Calculated properties

TaNb2V2N5 in R3m, at 2 GPa by PBE -> DOS within ~0.2 eV of EF 0.637 states/eV per atom
BaSnHf2O6 in Pmm2 by r²SCAN -> me* 0.89 m_e
L12 PtNi3 in Pm-3m by TPSS -> DOS within ~0.2 eV of EF 1.476 states/eV per atom, average vF 2.658 10⁵ m/s, spin polarization ratio near the Fermi energy -66.78 %, highest spin magnetic moment among all atomic sites 0.731 Bohr magnetons
O3-type RuNaO2, -3% uniaxial deformation along [0001] by PBE -> mean transverse normal strain 1.068 %
SnLi2Mg in Fm-3m, cubic by PBE -> formation energy -0.33 eV per atom
rutile germanium(IV) oxide in P42/mnm, tetragonal, biaxial ε∥ = +0.75%, (001) plane by PBE -> unit-cell edge length a 4.520 angstrom, c lattice constant 2.895 angstrom, mass density 5.875 g/cc, avg. NN distance rNN 1.899 angstrom, minimum first-shell distance around Ge 1.899 angstrom, first-shell Ge bond distance (max.) 1.967 angstrom; vs observed: unstrained GeO2 (rutile, P42/mnm): a = 4.394, c = 2.852 Å; unstrained GeO2 (tetragonal, P42/mnm): density 6.24 g/cm³
ZnCdMgO3 in Cm, monoclinic, +3% uniaxial deformation along [001] by MACE-MPA-0+D3(BJ) (machine-learned potential) -> strain energy Es 1.689 meV atom⁻¹, stress along the uniaxial loading direction (positive for tension) 1.438 GPa
24R-SiC in R3m, +0.5% biaxial strain in the (0001) plane by PBEsol -> me* 0.44 m_e; vs observed: unstrained SiC (α, P63mc): electron mass 0.6 m_e (averaged effective mass)
ScGe2InTe5 in P3m1, trigonal by rev-vdW-DF2 (remark: doubtful) -> DOS within ~0.2 eV of EF 0.145 states/eV per atom
V6O7F5 in Amm2, Amm2 order with 43% unlike pairs by HSE06 -> highest spin magnetic moment among all atomic sites 1.644 Bohr magnetons
Chevrel-phase AgMo6S8 by PBE -> formation energy -0.65 eV per atom
Nb3TaO8 in Pmmm, orthorhombic by PBE -> volume 12.0 Å3/atom
Sc3TiN4 in Pm-3m by PBE (remark: doubtful: it includes the strain energy of another functional's geometry) -> formation energy -1.84 eV per atom
Zr3TiO8 in Amm2, at 8 GPa by mBJ (remark: doubtful) -> me* 3.28 m_e
NiPdRu6Si4 in Pm, monoclinic by MACE-MPA-0 (machine-learned potential) -> volume 13.0 Å3/atom
MgCd2ZnO4 in Pm, +0.8% biaxial strain in the (100) plane by HSE06@PBE -> calculated VBM–CBM gap 2.02 eV
Ti3C2Ge MAX phase, at 3 gigapascals by r2SCAN+D3(BJ) -> calculated VBM–CBM gap 0.00 eV; vs observed: Ti3C2Ge (MAX phase, P63/mmc) at ambient pressure: band gap 0 eV (a metal, no gap)
VZr2HfSe8 in R3m, rhombohedral, at 4 gigapascals by optB86b-vdW -> magnetization M 0.15 μB/atom
HgCdSSe in P3m1, trigonal by PET-OMat-S+D3(BJ) (machine-learned potential) (remark: without LO-TO splitting) -> ω_max(Γ) 246 cm^-1
ZrHf2O6 in P-3m1, trigonal, at 10 gigapascals by RPBE -> calculated lowest direct bandgap 3.868 eV
disodium disulfide in Pm-3m, cubic by PET-OMat-S (machine-learned potential) -> volume 19.7 Å3/atom; vs observed: NaS (R-3m): volume 26.23 Å³/atom (diffraction)
Mg7Li in P-6m2, hexagonal by CHGNet 0.3.0 (machine-learned potential) -> volume 22.5 Å3/atom
nickel disilicide in Fm-3m, cubic by PBE -> elastic stiffness c44 68.71 GPa
cobalt diantimonide in Pnnm, orthorhombic by PET-OMat-S (machine-learned potential) -> formation energy -0.15 eV per atom; vs observed: CoSb2 (P21/c): formation enthalpy -54 kJ/mol (298 K)
cadmium dichloride in P-3m1, trigonal by PBE+D3(BJ) (remark: doubtful) -> birefringence n∥ − n⊥ relative to the optic axis -0.177
SnOS in P213, cubic by PBEsol (remark: doubtful) -> avg. NN distance rNN 2.296 angstrom, unit-cell edge length a 5.729 angstrom, mean Sn-site bond distance (CN = 3) 2.116 angstrom
Ge3Si3N8 in P-6, hexagonal, at 10 gigapascals by GLLB-SC -> calculated lowest direct bandgap 5.450 eV
SnPb4S2Te3 in C2/m, monoclinic, biaxial ε∥ = -1%, (001) plane by PBEsol -> unit-cell edge length a 13.69 angstrom, b lattice parameter 6.173 angstrom, c lattice constant 9.794 angstrom, mass density 7.860 g/cc, avg. NN distance rNN 2.975 angstrom, minimum first-shell distance around Te 3.087 angstrom
sodium trifluoromanganate in Pm-3m, cubic by PBE+U (remark: doubtful) -> hole effective mass mh* harmonically averaged over directions 3.122 m_e
Mg3Li in Fm-3m, cubic by PET-OMAD-S (machine-learned potential) -> volume 21.3 Å3/atom
gallium(III) antimonide in Pm-3m, cubic by PBE -> volume 23.6 Å3/atom
Al4TaTi in Amm2, orthorhombic by PET-OMAD-S (machine-learned potential) -> volume 15.6 Å3/atom